{"formula": "CdCl2", "sg": "R-3m", "case": "sheet, 2 layers", "lab value": "bulk CdCl2 (R-3m): band gap 6.4 eV (single crystal, near-normal-incidence reflectance)", "xc": "PBE+D3(BJ)", "calculated band gap [eV]": 3.8}
{"formula": "Bi2TeSe2", "sg": "C2/m", "case": "sheet, 1 layer", "lab value": "bulk Bi2TeSe2 (alloy, R-3m): band gap 0.25 eV (ARPES at 10-80 K)", "xc": "PBE+D3(BJ)", "calculated band gap [eV]": 0.8}
{"formula": "PbSbS2Br", "sg": "C2/m", "case": "(100) surface, 13.7 Å film", "xc": "WC", "calculated band gap [eV]": 1.0}
{"formula": "W2Se3S", "sg": "Cm", "case": "sheet, 2 layers", "xc": "optB86b-vdW", "calculated band gap [eV]": 1.2}
{"formula": "Janus SnSSe", "case": "sheet, 2 layers", "lab value": "SnSSe (alloy, P-3m1): band gap 1.59 eV (nanostructure, diffuse reflectance)", "xc": "DFT (LDA)", "calculated band gap [eV]": 0.7}
{"formula": "Sr2Cl3I", "sg": "P-6m2", "xc": "GLLB-SC", "calculated band gap [eV]": 6.8}
{"formula": "zinc-blende SiGe", "sg": "F4̄3m, No. 216", "lab value": "Si0.5Ge0.5 (alloy, amorphous): optical gap 1.43 eV (film, hydrogenated a-Si,Ge:H, about 50 at.% Ge, magnetron sputtered, Tauc plot)", "xc": "HSEsol", "calculated band gap [eV]": 1.1}
{"formula": "Hf₂ZrS₆", "sg": "R3̄, No. 148", "case": "sheet, 1 layer", "xc": "HSE06@PBE", "calculated band gap [eV]": 2.1}